First-principles data

Crystal, Space group, Theory, Volume [Å³/atom], experimental value
SbSe₃Si, No. 14, HSE06+D3, 24.3, -
O₆V₂W, No. 136, r2SCAN+U+rVV10, 10.6, volume = 10.55 Å³/atom (diffraction)
hexagonal diamond Si, P63/mmc, r2SCAN, 20.1, "Si (Fd-3m): volume = 20.02 Å³/atom (298 K, diffraction)"
tetragonal SiS2, I-42d, r2SCAN+rVV10, 21.7, volume = 21.34 Å³/atom (diffraction)